Simulation summary

K3TaTe2Se2 [Pnma] was studied in r²SCAN, where its magnetization M equals 0.00 μ_B/atom. Cr3GeN [P-421m] was studied in r²SCAN, where its bulk elastic modulus equals 126 GPa. Fe11Ti5O24 [P1] was studied in HSE06 (remark: the magnetic order is undecided), where its magnetization M equals 0.30 μ_B/atom. The (100) surface of MgRuGe [Pnma] was studied in r²SCAN+rVV10, where its surface energy γ equals 1.65 J m-2. TaNbSe3 [P21/m] was studied in r²SCAN, where its magnetization M equals 0.00 μ_B/atom. As measured, MoO(PO4) (Cc) has a volume of 12.23 Å³/atom (300 K, diffraction). Within r²SCAN+U, MoO(PO4) [Cc] is found to have an average volume per atom of 12.4 A^3/atom. Within r²SCAN, Sr24Hf5ZrO36 [P-3] is found to have an average volume per atom of 15.7 A^3/atom. Cu5Ge [R32] was studied in r²SCAN+rVV10, where its shear modulus equals 47 GPa and its modulus of elasticity in tension equals 128 GPa. Within r²SCAN+rVV10, PrAgSb2 [P4/nmm] is found to have an average volume per atom of 25.8 A^3/atom. the Ni3B (210) surface [Pnma] (without spin polarization) was studied in PBEsol, where its surface energy γ equals 2.97 J m-2. the HfPdGa (10-11) surface [P-62m] was studied in r²SCAN, where its surface energy γ equals 1.81 J m-2. Within PBEsol, HfNi4Au [F-43m] is found to have a shear modulus of 101 GPa and a modulus of elasticity in tension of 261 GPa.